DFT results

| formula | symmetry | method | average volume per atom [Å³/atom] | measured |
|---|---|---|---|---|
| BeAg2SnTeS3 | P1, #1 | BEEF-vdW | 24.3 | - |
| hafnium germanate (HfGeO4) | P-421m, #113 | GGA-PBEsol | 10.9 | HfGeO4 (I41/a): volume = 10.34 Å³/atom (diffraction) |
| Ca2Cu4SiAs3 | P-4m2, #115 | BEEF-vdW | 17.9 | - |
| MgCd4S3Se2 | Cm, #8 | r²SCAN | 26.3 | - |
| HfTiSnSe5S | Cm, #8 | rev-vdW-DF2 | 24.2 | - |
| Ba2AuSb | Fm-3m, #225 | SevenNet-0 (machine-learned potential) | 36.2 | - |
| magnesium boron nitride (Mg3BN3) | P4/mmm, #123 | r²SCAN | 10.6 | Mg3BN3 (P63/mmc): volume = 12.46 Å³/atom (diffraction) |
| V2TiMoO8 | Immm, #71 | CHGNet 0.3.0 (machine-learned potential) | 10.8 | - |
| SrCo2Sb2 | I4/mmm | PET-OMat-S (machine-learned potential) | 21.4 | - |
| BaCaSb | P4/nmm, #129 | PET-OMat-S (machine-learned potential) | 38.0 | - |
| ScAlCl6 | R3, #146 | rev-vdW-DF2 | 24.0 | - |
| gallium niobate (GaNbO4) | Pnc2, #30 | r²SCAN | 10.7 | GaNbO4 (C2): volume = 12.59 Å³/atom (diffraction) |
| Cs2FeF4 | I4/mmm | GGA-PBEsol | 19.1 | - |
| In2PAs | Pmn21 | PET-MAD-S 1.6 (machine-learned potential) | 27.0 | - |
| BaRu2O8 | C2/m | MACE-MPA-0 (machine-learned potential) | 18.3 | - |
| V2WRh | P4/mmm, #123 | r²SCAN | 14.0 | - |
| Y4SnSbSeS | P2/m | r²SCAN | 26.4 | - |
| Ta3W2Mo | P2/m, #10 | GGA-PBEsol | 16.5 | - |
| Ni3PdAl4Pb4 | P-43m | EAM (force field) | 22.3 | - |
| Zr2TaVGe2 | Immm, #71 | r²SCAN | 17.7 | - |
| CoPd2 | Immm, #71 | r²SCAN | 13.9 | - |
| Te2AsPS | C2/m, #12 | HSE06+D3(BJ) | 22.6 | - |
| MgTiNi2Bi2 | I-42d, #122 | HSE | 18.7 | - |
| GdTaO4 | P2/c | GGA-PBEsol | 12.5 | volume = 12.61 Å³/atom (diffraction) |
| La6Ag2Zn | P-3m1, #164 | r²SCAN | 30.5 | - |
| Au2CuZrTe4 | Fmm2, #42 | GGA-PBEsol | 29.5 | - |
| Ag2CdSiSeTe3 | Cm, #8 | HSE | 30.2 | - |
| Cd3SnTe4 | Pm-3m, #221 | GGA-PBEsol | 27.8 | - |
| SbAgSe2 | R-3m, #166 | r²SCAN+D3(BJ) | 23.3 | - |
| ordered TaW0.5Mo2.5 | Fmmm, #69 | r²SCAN | 16.2 | - |
| CaTa2Ru3 | P4/mmm, #123 | GGA-PBEsol | 16.8 | - |
| Cu2Te | Cmcm | r²SCAN+D3(BJ) | 19.1 | - |